DFT results

At the DFT (PBEsol) level, monoclinic SnWO5 in No. 6 (biaxially strained by +0.8% in the (001) plane) shows a V/N of 14 Å^3/atom.

According to DFT (PBE), orthorhombic Fe4PtNi3 in No. 65 (+2% uniaxial deformation along [010]) has a net magnetic moment μ of 1.6 Bohr magnetons per atom.

At the PET-MAD-S 1.6+D3(BJ) (machine-learned potential) level, PbZrO3 in I4/mcm shows a V/N of 14 Å^3/atom. When PbZrO3 (Pbam) is measured, the volume is 14.25 Å³/atom (300 K, diffraction).

At the DFT (PBE) level, hexagonal ordered Ta0.2Nb0.8C in No. 187 shows a heat of formation of -0.2 eV/atom.

According to DFT (PBE), lithium niobate-type MgTiO3 has a lowest zone-centre optic mode frequency (negative when imaginary) of 234.7 1/cm, an average high-frequency dielectric constant of 5.034, a long-wavelength index of refraction (isotropic average) of 2.244 and an optical anisotropy Δn (ne − no) of -0.133. When MgTiO3 (geikielite (hexagonal), R-3) is measured, the refractive index is 2.19 (mean index).

According to DFT (PBEsol), MgHg2ZnSe4 in P-4m2 has an energy relative to the ordered Pmm2 structure of -0.847 meV/atom.

At the DFT-LDA level, rhombohedral MoSiC2 in No. 160 shows a N(E) within ~0.4 eV of EF of 0.490 states/eV per atom.

At the DFT (PBE) level, rhombohedral DyNi3Cu2In in No. 166 shows a heat of formation of -0.3 eV/atom.